Simulation summary

RbZrCl5 [No. 12], compare: mixture by DFT (LDA) -> V_LDA 25.72 Å3/atom, LDA formation energy -2.075 eV/atom
NbPdZn2 [Fm-3m], compare: mixture by DFT (LDA) -> V_LDA 14.18 Å3/atom, LDA formation energy -0.155 eV/atom, largest atomic magnetic moment in the local density approximation 0.00 μ_B
Ti4O5 [No. 87], compare: mixture by DFT (LDA) -> V_LDA 9.54 Å3/atom, LDA formation energy -3.143 eV/atom
BiSn2Te2 [No. 160], compare: mixture by DFT (LDA) -> V_LDA 29.93 Å3/atom, LDA formation energy -0.094 eV/atom
Pd2Cu2Zn3Sn [No. 166], compare: mixture by DFT (LDA) -> V_LDA 13.74 Å3/atom, LDA formation energy -0.276 eV/atom
Ti3O4 [I4/mmm], compare: mixture by DFT (LDA) -> V_LDA 9.46 Å3/atom, LDA formation energy -3.210 eV/atom
MgPt [No. 198], compare: structure by DFT (LDA) -> V_LDA 15.39 Å3/atom, LDA formation energy -0.701 eV/atom; vs lab value: formation enthalpy = -157 kJ/mol (give or take 0.022, at 298 K, by solution calorimetry)
MgCuAl2 [No. 63], compare: elements by DFT (LDA) -> V_LDA 15.66 Å3/atom, LDA formation energy -0.202 eV/atom; vs lab value: volume = 16.55 Å³/atom (diffraction), formation enthalpy = -63.3 kJ/mol